DFT results

Q: What does GGA-PBE give for HfTi$_2$CN$_2$ (1 1 0) in I4/mmm, #139 (6.6 Å film)?
A: The mean distance to the nearest neighbour is 2.104 Å, the distance between the film's outermost nuclei is 4.616 Å and the shortest distance between two atoms is 2.009 Å.

Task: estimate the GGA-PBE result for In$_2$Sc$_2$YN$_5$ in Immm, #71 (remark: doubtful: it includes the strain energy of another functional's geometry).
Answer: formation energy -1.12 eV per atom

Q: What does GGA-PBEsol give for ordered MgCrPBr$_{0.5}$Cl$_{0.5}$ in Cmm2, #35?
A: The density is 2.944 g/cm³, the mean distance to the nearest neighbour is 2.424 Å, the mean distance from Br to its 4 nearest neighbours is 2.659 Å and the mean distance from Cl to its 4 nearest neighbours is 2.543 Å.

Task: estimate the r²SCAN result for Zn3SO2 in Cmc21.
Answer: volume 14.0 Å³ per atom

Experimentally, bulk AlN (wurtzite, P63mc) has a band gap of 6.28 eV (300 K).
Q: What does HSE06@PBE give for AlN (10$\bar{1}$0) (5.4 Å film)?
A: The theoretical band gap is 3.74 eV.

Q: What does GFN1-xTB (tight binding) give for Al3GaAs4 in P-43m?
A: The volume is 22.2 Å³ per atom.

Measurements on Sn (Fd-3m) find a bulk modulus of 43 GPa (diamond cubic (alpha)).
Q: What does PET-MAD-S 1.6 (machine-learned potential) give for α-Sn?
A: The bulk modulus is 38 GPa.

Q: What does SevenNet-0+D3(BJ) (machine-learned potential) give for Sc$_2$AsPO$_8$ in I$\bar{4}$m2, #119?
A: The bulk modulus is 155 GPa.